monoclinic SrCoS$_2$O$_8$ (C2/m)
functional: DFT-HSE06
maximum site-projected spin moment: 2.717 μ_B

cubic barium gadolinium tantalum oxide (Fm$\bar{3}$m)
functional: DD-r2SCANH
maximum site-projected spin moment: 6.929 μ_B

Cs2PuBr3Cl3 (P1)
functional: HSE06+SOC
maximum site-projected spin moment: 3.676 μ_B
maximum magnitude of the site-projected orbital moment: 4.152 μ_B

orthorhombic Li$_3$RhO$_4$ (Cmmm)
functional: LAK
remark: not the ground state
maximum site-projected spin moment: 1.016 μ_B

orthorhombic CsRbNiO$_2$ (Cmcm)
functional: PBEsol+SOC
maximum site-projected spin moment: 1.195 μ_B
maximum magnitude of the site-projected orbital moment: 0.013 μ_B

trigonal BaMnWO$_6$ (P312), [11$\bar{2}$0] axis strained uniaxially by +2%
functional: PBEsol+U
maximum site-projected spin moment: 3.121 μ_B

InNiF6 (R-3), -1.5% uniaxial strain along [0001]
functional: DFT-r2SCAN
maximum site-projected spin moment: 2.247 μ_B
strain energy: 0.555 meV atom⁻¹
uniaxial stress (tension positive): -0.899 GPa

monoclinic Sr$_2$MnPbTe$_4$ (P2/m), using the Sr$_2$CaPbTe$_4$ cell parameters
functional: optPBE-vdW
maximum site-projected spin moment: 4.367 μ_B

triclinic CrGeF$_6$ (P$\bar{1}$), using the CuGeF$_6$ cell parameters
functional: DFT (LDA)
maximum site-projected spin moment: 3.899 μ_B

trigonal TiMn$_2$O$_6$ (P$\bar{3}$1m)
functional: DFT-HSE06
remark: not the ground state
maximum site-projected spin moment: 2.689 μ_B

monoclinic VF$_2$Cl$_2$ (P2/c), P = 6 GPa
functional: MS1
maximum site-projected spin moment: 1.046 μ_B

monoclinic BaSr$_2$NiO$_4$ (C2/c), P = 5 GPa
functional: SOGGA11
maximum site-projected spin moment: 1.274 μ_B

rhombohedral GdGa$_3$O$_6$ (R3), [0001] axis strained uniaxially by -2.4%
functional: MGGAC
maximum site-projected spin moment: 6.795 μ_B

LiRuF6 (P312), +2.4% biaxial strain in the (0001) plane
functional: DFT (LDA)
maximum site-projected spin moment: 1.485 μ_B

tetragonal Mn$_2$OSe (I$\bar{4}$2d), using the Cd$_2$OSe cell parameters
functional: DFT-PBEsol
maximum site-projected spin moment: 4.249 μ_B

monoclinic nickel tantalate (C2/m)
functional: vdW-DF
maximum site-projected spin moment: 1.614 μ_B
lab value: NiTa2O6 (P42/mnm): ordered moment = 1.6 μB (for Ni, 1.5 K, neutron powder diffraction)

trigonal HfCrSi$_2$C$_4$ (P3m1)
functional: r2SCAN+rVV10
maximum site-projected spin moment: 1.923 μ_B

cubic In$_2$MnZnF$_6$ (Fm$\bar{3}$m), under biaxial strain of -1% in the (110) plane
functional: DFT-PBEsol
maximum site-projected spin moment: 4.307 μ_B
strain energy: 0.911 meV atom⁻¹
mean in-plane stress σ$_∥$ (positive = tensile): -1.023 GPa

rhombohedral NaOsO$_3$ (R$\bar{3}$c)
functional: PBEsol+SOC
maximum site-projected spin moment: 0.514 μ_B
maximum magnitude of the site-projected orbital moment: 0.020 μ_B
lab value: NaOsO3 (perovskite, Pnma): ordered moment = 1 μB (for Os)

rhombohedral La$_2$TiInO$_6$ (R$\bar{3}$)
functional: SCAN
maximum site-projected spin moment: 0.782 μ_B

tetragonal MnBeZn$_2$O$_4$ (I$\bar{4}$2m), [110] axis strained uniaxially by -2.4%
functional: DFT-r2SCAN
maximum site-projected spin moment: 4.160 μ_B
strain energy: 2.784 meV atom⁻¹
uniaxial stress (tension positive): -3.478 GPa

rhombohedral Na$_3$CrH$_6$ (R$\bar{3}$)
functional: AK13
maximum site-projected spin moment: 3.048 μ_B

rhombohedral NiMoF$_6$ (R$\bar{3}$)
functional: r2SCAN+rVV10
maximum site-projected spin moment: 1.727 μ_B

monoclinic Rb$_4$RhO$_4$ (C2/m)
functional: r2SCAN+rVV10
maximum site-projected spin moment: 1.463 μ_B

La2Mn2O3Te2 (I4/mmm), -2.4% biaxial strain in the (100) plane
functional: DFT-PBEsol
remark: doubtful: the result may have an error that comes from the set-up or the analysis
maximum site-projected spin moment: 3.707 μ_B

rhombohedral CdNiC$_2$O$_6$ (R$\bar{3}$), +2% biaxial strain parallel to (0001), zero out-of-plane strain
functional: sX-LDA
maximum site-projected spin moment: 1.850 μ_B

monoclinic ZrVO$_4$ (Pc)
functional: DFT-r2SCAN
maximum site-projected spin moment: 0.843 μ_B

monoclinic Na$_2$AuCoO$_4$ (Cm), +1.5% biaxial strain parallel to (100), zero out-of-plane strain
functional: r2SCAN+rVV10
maximum site-projected spin moment: 1.624 μ_B
strain energy: 2.222 meV atom⁻¹
mean in-plane stress σ$_∥$ (positive = tensile): 1.700 GPa

triclinic Cu$_3$Nb$_2$O$_8$ (P$\bar{1}$)
functional: DFT-r2SCAN
remark: not the ground state
maximum site-projected spin moment: 0.681 μ_B
lab value: ordered moment = 0.89 μB (for Cu, the larger of two copper sites' moments, at 1.6 K, by neutron diffraction, on a powder)

rhombohedral Ba$_2$OsBiO$_6$ (R$\bar{3}$), [1$\bar{1}$00] axis strained uniaxially by +0.75%
functional: DFT (LDA)
remark: not the ground state
maximum site-projected spin moment: 1.783 μ_B

monoclinic V$_3$GaO$_8$ (Cm)
functional: DFT-HSE06
maximum site-projected spin moment: 0.792 μ_B

cubic CoNi$_7$ (Fm$\bar{3}$m)
functional: PBEsol+SOC
maximum site-projected spin moment: 1.682 μ_B
maximum magnitude of the site-projected orbital moment: 0.091 μ_B